First-principles data

When cubic AcAs [Fm$\bar{3}$m] is calculated with HSE06, the volume per atom is 33 Å³ per atom.

We ran r²SCAN0 on rhombohedral LaAlF$_6$ [R$\bar{3}$m] and found that its volume per atom is 11 Å³ per atom.

We ran r²SCAN on Al2O3 [Cmcm] and found that its volume per atom is 11 Å³ per atom. Measurements on Al2O3 (R-3c) find a volume of 8.47 Å³/atom (diffraction).

When monoclinic YNb$_3$O$_6$ [Cm] is calculated with r²SCAN, the volume per atom is 13 Å³ per atom.